Calculated properties

NaTlSn2I6 (R3) by r2SCAN+rVV10 → V/N 41.5 Å³/atom
Y4PdSn8 (Pmm2) by r2SCAN meta-GGA → V/N 25.6 Å³/atom
Sc5CoPd2 (Pbam) by r2SCAN meta-GGA → V/N 18.8 Å³/atom
Cs2PbFeBr6 (Immm) by r2SCAN+U+rVV10 → V/N 34.6 Å³/atom
Cs3TlTe4 (Immm) by r2SCAN+rVV10 → V/N 50.1 Å³/atom
Ti10Nb4Ga (C2/m) by r2SCAN meta-GGA → V/N 17.4 Å³/atom
Cs2GeSe3 (C2/m) by r2SCAN+rVV10 → V/N 37.0 Å³/atom
TbGa (Cmcm) by r2SCAN meta-GGA → V/N 24.0 Å³/atom; vs expt.: volume 24.13 Å³/atom (diffraction)